First-principles data

| crystal | space group | case | theory | result | lab value |
|---|---|---|---|---|---|
| Pb3S2Se | Cmcm, orthorhombic | - | PET-OMAD-S (machine-learned potential) | polycrystalline shear modulus in the Voigt-Reuss-Hill approximation 24.01 GPa; Hill-averaged Young's modulus 62.38 GPa; maximum zone-centre phonon frequency ω_max of the modelled cell 183.5 1/cm; Poisson's ratio (Voigt–Reuss–Hill average) 0.299; polycrystalline longitudinal elastic wave velocity vl 3.248 km s⁻¹; aggregate shear-wave velocity VS 1.738 km s⁻¹ | - |
| rutile HfO2 | P42/mnm | - | LDA | polycrystalline shear modulus in the Voigt-Reuss-Hill approximation 109.2 GPa; Hill-averaged Young's modulus 285.2 GPa; C11 298.0 GPa; C12 219.4 GPa; C13 172.0 GPa | HfO2 (P21/c): shear modulus = 109.2 GPa (powder, sonic resonance at room temperature); HfO2 (monoclinic, P21/c): Young's modulus = 246 GPa (ceramic, 298 K) |
| Cu5Ag2Co | P3m1, trigonal | - | PET-OMat-S (machine-learned potential) | polycrystalline shear modulus in the Voigt-Reuss-Hill approximation 40.79 GPa; Hill-averaged Young's modulus 110.5 GPa; C11 190.7 GPa; C12 114.2 GPa; C13 82.50 GPa; C33 205.2 GPa | - |
| wurtzite GaN | P63mc | at 10 GPa | PET-OMat-S (machine-learned potential) | polycrystalline shear modulus in the Voigt-Reuss-Hill approximation 117.0 GPa; Hill-averaged Young's modulus 296.2 GPa; enthalpy relative to the P63/mmc phase -223.5 meV/atom | GaN (P63mc) at ambient pressure: shear modulus = 120 GPa (isotropic average), Young's modulus = 295 GPa (nanoindentation) |
| wurtzite CdS | P63mc | - | PBEsol | polycrystalline shear modulus in the Voigt-Reuss-Hill approximation 17.33 GPa; Hill-averaged Young's modulus 47.51 GPa; C11 85.77 GPa; C12 52.38 GPa; C13 45.06 GPa | shear modulus = 15 GPa (hexagonal, 293 K, polycrystal average from single-crystal data), Young's modulus = 42 GPa, C11 = 90.7 GPa, C12 = 58.1 GPa (wurtzite, 300 K), C13 = 45.67 GPa (hexagonal, single crystal, 298 K) |
| AlGa2LuO6 | R3, rhombohedral | - | MACE-MPA-0+D3(BJ) (machine-learned potential) | polycrystalline shear modulus in the Voigt-Reuss-Hill approximation 84.69 GPa; Hill-averaged Young's modulus 220.9 GPa; C11 339.8 GPa; C12 163.1 GPa; C13 109.1 GPa; C33 273.4 GPa | - |
| Sn3ZrSe8 | R-3m, rhombohedral | - | PET-OMAD-S (machine-learned potential) | polycrystalline shear modulus in the Voigt-Reuss-Hill approximation 21.33 GPa; Hill-averaged Young's modulus 52.93 GPa; C11 67.63 GPa; C12 20.73 GPa; C13 16.33 GPa; C33 64.63 GPa | - |
| In2GaP3 | P3m1 | - | PET-OMat-S (machine-learned potential) | polycrystalline shear modulus in the Voigt-Reuss-Hill approximation 34.70 GPa; Hill-averaged Young's modulus 87.78 GPa; C11 112.3 GPa; C12 38.74 GPa; C13 32.40 GPa; C33 128.8 GPa | - |
| hafnium disulfide | P6_3mc, hexagonal | - | SevenNet-l3i5+D3(BJ) (machine-learned potential) | polycrystalline shear modulus in the Voigt-Reuss-Hill approximation 25.42 GPa; Hill-averaged Young's modulus 63.36 GPa; total energy relative to the octahedrally coordinated 1T polytype 3.05 meV/atom; Poisson's ratio (Voigt–Reuss–Hill average) 0.246 | - |
| SnHfS2Se2 | P3m1, trigonal | - | rVV10 | polycrystalline shear modulus in the Voigt-Reuss-Hill approximation 20.64 GPa; Hill-averaged Young's modulus 52.00 GPa; C11 114.7 GPa; C12 28.32 GPa; C13 12.94 GPa | - |
| magnesium germanium nitride | P3m1, trigonal | - | PBE | polycrystalline shear modulus in the Voigt-Reuss-Hill approximation 70.13 GPa; Hill-averaged Young's modulus 177.8 GPa; C11 234.3 GPa; C12 88.35 GPa; C13 59.21 GPa; C33 268.1 GPa | - |
| WSnO5 | Pm, monoclinic | - | PET-OMat-S (machine-learned potential) | polycrystalline shear modulus in the Voigt-Reuss-Hill approximation 63.38 GPa; Hill-averaged Young's modulus 160.8 GPa | - |
| CdCu3Sn2O8 | Imm2 | - | MACE-MPA-0 (machine-learned potential) | polycrystalline shear modulus in the Voigt-Reuss-Hill approximation 32.56 GPa; Hill-averaged Young's modulus 88.52 GPa | - |
| barium hydride | Pnma, orthorhombic | - | PBEsol | polycrystalline shear modulus in the Voigt-Reuss-Hill approximation 16.77 GPa; Hill-averaged Young's modulus 42.82 GPa; Poisson's ratio (Voigt–Reuss–Hill average) 0.277; polycrystalline longitudinal elastic wave velocity vl 3.511 km s⁻¹; aggregate shear-wave velocity VS 1.950 km s⁻¹ | - |
| half-Heusler NiHfSi | - | - | SevenNet-0 (machine-learned potential) | polycrystalline shear modulus in the Voigt-Reuss-Hill approximation 45.04 GPa; Hill-averaged Young's modulus 123.0 GPa; C11 226.8 GPa; C12 114.9 GPa; C44 38.94 GPa; Poisson's ratio (Voigt–Reuss–Hill average) 0.365 | - |
| GeSi5 | P3m1 | - | PBEsol | polycrystalline shear modulus in the Voigt-Reuss-Hill approximation 60.41 GPa; Hill-averaged Young's modulus 148.0 GPa; C11 178.1 GPa; C12 50.38 GPa; C13 40.97 GPa | - |
| cubic rubidium germanium bromide | Pm-3m, cubic | - | LDA | polycrystalline shear modulus in the Voigt-Reuss-Hill approximation 15.04 GPa; Hill-averaged Young's modulus 38.48 GPa; C11 66.24 GPa; C12 10.45 GPa; C44 9.69 GPa | - |
| tin nitride | P31c, trigonal | - | PET-MAD-S 1.6 (machine-learned potential) | polycrystalline shear modulus in the Voigt-Reuss-Hill approximation 46.56 GPa; Hill-averaged Young's modulus 123.6 GPa; C11 185.3 GPa; C12 90.22 GPa; C13 83.00 GPa; C33 187.1 GPa | Sn3N4 (γ, spinel, Fd-3m): shear modulus = 64 GPa (nanoindentation) |
| HfSSe | P3m1, trigonal | - | LDA | polycrystalline shear modulus in the Voigt-Reuss-Hill approximation 29.41 GPa; Hill-averaged Young's modulus 71.74 GPa; C11 142.2 GPa; C12 29.16 GPa; C13 10.48 GPa | - |
| Mo2NbTi | C2/m, monoclinic | - | PET-OMat-S (machine-learned potential) | polycrystalline shear modulus in the Voigt-Reuss-Hill approximation 42.26 GPa; Hill-averaged Young's modulus 117.9 GPa; Poisson's ratio (Voigt–Reuss–Hill average) 0.395; polycrystalline longitudinal elastic wave velocity vl 5.391 km s⁻¹; aggregate shear-wave velocity VS 2.244 km s⁻¹; Debye temperature from elastic constants 297.2 K | - |
| beta-germanium nitride | P6_3/m, hexagonal | - | PBEsol | polycrystalline shear modulus in the Voigt-Reuss-Hill approximation 80.03 GPa; Hill-averaged Young's modulus 210.2 GPa; C11 297.0 GPa; C12 157.6 GPa; C13 93.48 GPa | Ge3N4 (γ, spinel, Fd-3m): shear modulus = 141 GPa (nanoindentation) |
| L12 AuCu3 | Pm-3m | - | EAM (force field) | polycrystalline shear modulus in the Voigt-Reuss-Hill approximation 24.35 GPa; Hill-averaged Young's modulus 67.80 GPa; C11 116.3 GPa; C12 98.69 GPa; C44 46.64 GPa | C11 = 190.7 GPa (fcc, single crystal, ordered), C12 = 138.3 GPa (single crystal), C44 = 66.3 GPa (single crystal); AuCu3 (fcc, Fm-3m): Young's modulus = 114.74 GPa (polycrystal) |
| NaCl-type tin monosulfide | - | - | RPBE | polycrystalline shear modulus in the Voigt-Reuss-Hill approximation 29.51 GPa; Hill-averaged Young's modulus 73.82 GPa; C11 116.2 GPa; C12 15.95 GPa; C44 20.38 GPa; Poisson's ratio (Voigt–Reuss–Hill average) 0.251 | SnS (Pnma): shear modulus = 23.11 GPa (polycrystal, 97% dense, ultrasonic speeds), Young's modulus = 39.6 GPa (ultrasonic pulse echo), Poisson's ratio = 0.251 (polycrystal, 97% dense, ultrasonic longitudinal and transverse speeds) |
| ZnHgSTe | P3m1, trigonal | - | PBEsol | polycrystalline shear modulus in the Voigt-Reuss-Hill approximation 14.07 GPa; Hill-averaged Young's modulus 38.58 GPa; C11 63.17 GPa; C12 40.54 GPa; C13 36.67 GPa; C33 101.5 GPa | - |